1. Mg2PdCd2 (I4/mmm, No. 139): r2SCAN shear modulus 23 GPa, Young's modulus 62 GPa
2. NaZn2GaTe4 (I-42m, No. 121): r2SCAN+rVV10 volume 30.7 Å³ per atom
3. Zr3Ge2 (P4/mbm, No. 127), (211) facet: the study of adsorption in HSE06 (starting from r2SCAN's structures) adsorption energy of O by HSE06 -3.151 eV
4. NaYSe2 (R-3m): r2SCAN+rVV10 elongation of the equilibrium shape 1, flatness of the equilibrium shape 1.172, share of the equilibrium shape on its main form of face 81 %, mean surface energy of the equilibrium shape 0.56 J/m², formation energy of a 5 nm particle -1.869 eV per atom, sphericity of the equilibrium shape 0.84
5. SrMgIn3 (I-4m2): r2SCAN+rVV10 shear modulus 30 GPa, Young's modulus 73 GPa
6. Ca2Mg12Pt7 (P-6, No. 174), (10-10) facet: r2SCAN surface energy 0.97 J/m²
7. HgSbP (P3m1): r2SCAN+D4 calculated band gap 0.25 eV
8. SrMg5 (P6/mmm, No. 191), no spin: r2SCAN+rVV10 density 2.09 g/cm³, cohesive energy 1.89 eV/atom, states at Fermi level 0.524 per eV per atom
9. NdRh3Si2 (Imma): r2SCAN formation energy -1.11 eV per atom
10. Ti3GaC4 (Pm-3m, No. 221): r2SCAN density 5.29 g/cm³, energy above competing phases 421 meV/atom, cohesive energy 6.23 eV/atom, states at Fermi level 0.26 per eV per atom
11. Hf2GeSb3 (P-4m2, No. 115): r2SCAN mean linear thermal expansion at 300 K in the full quasi-harmonic approximation by r2SCAN 11.9 10⁻⁶/K, share of the positive part of the expansion at 300 K that modes with a negative Grüneisen parameter cancel, by r2SCAN 0.00 %
12. SnF2 (Fm-3m, No. 225): PBE0 volume 16.7 Å³ per atom; vs experiment: SnF2 (P212121): volume = 18.11 Å³/atom (diffraction)
13. Ga7AlBi8 (F-43m, No. 216): r2SCAN density 7.07 g/cm³, energy above competing phases 2 meV/atom, cohesive energy 2.63 eV/atom, states at Fermi level 0.04 per eV per atom
14. La2IrGa (P2_1/m, No. 11), (100) facet: r2SCAN+rVV10 surface energy 0.98 J/m²
15. As4Se3 (R-3m, No. 166): r2SCAN+rVV10 bulk modulus 39 GPa
16. Nd2CoSb4 (P-4m2, No. 115), (101) facet: r2SCAN+rVV10 surface energy 1.02 J/m²
17. Gd3AlO6 (Cmc2_1, No. 36): r2SCAN (on a learned potential's structures, which DFT didn't relax again where its forces were small, with any size correction from that potential's own relaxations) migration barrier for interstitial Cu along the easiest path 0.451 eV
18. Pd4AuB (C2/m), (31-2) surface: r2SCAN adsorption energy of whole H2S in r2SCAN -0.72 eV
19. Ba3TiO5 (I4/mcm, No. 140): r2SCAN shear modulus 38 GPa, Young's modulus 98 GPa
20. PrNiSi2 (Cmcm): PBEsol formation energy -0.88 eV per atom
21. Tc2Fe7 (P-3m1, No. 164): r2SCAN mean energy of a set of vacancies 1.78 eV
22. Ho4Tl5 (P63/mcm), (11-22) surface: r2SCAN work function 3.76 eV
23. MgHgS2 (I-42d, No. 122): r2SCAN shear modulus 18 GPa, Young's modulus 48 GPa
24. zinc-blende AlAs (F-43m): r2SCAN+rVV10 density 3.72 g/cm³, energy above competing phases -608 meV/atom, cohesive energy 4.01 eV/atom; vs experiment: density = 3.73 g/cm³ (300 K), cohesive energy = 4 eV per atom (zincblende)
25. InGa7Sb8 (F-43m, No. 216), interstitial Li (Li_i): r2SCAN+rVV10 binding energy of one added Li atom 0.09 eV, voltage for one added Li atom 0.09 V, volume that one added Li atom takes up 21.2 Å³, change of the cell's net moment with one Li atom added 0.00 μB
26. triclinic NbS3: r2SCAN+rVV10 formation energy -0.95 eV per atom
27. Mg6MnO8 (Fm-3m), (211) surface: r2SCAN surface energy 2.30 J/m²
28. Cu3Si (P63/mmc), (0001) surface: BEEF-vdW, on RPBE's structures adsorption energy of S by BEEF-vdW -1.16 eV
29. Fe2Rh (Cmcm, No. 63), (131) facet: r2SCAN work function 4.71 eV
30. NdCoSi (P4/nmm, No. 129): r2SCAN (remark: 4f moments left out) largest atomic moment 0.87 μB, magnetisation 0.00 T, size of the spin polarisation at Fermi level 0.00 %, lead of parallel spins over the best other order -11 meV per magnetic atom
31. PbLaCuS3 (Pnma): r2SCAN density 6.27 g/cm³, energy above competing phases 17 meV/atom, cohesive energy 4.59 eV/atom; vs experiment: PbLaCuS3 (orthorhombic): density = 6.341 g/cm³ (single crystal, calculated from X-ray cell)
32. V5Ge3C (P63/mcm): r2SCAN volume 12.7 Å³ per atom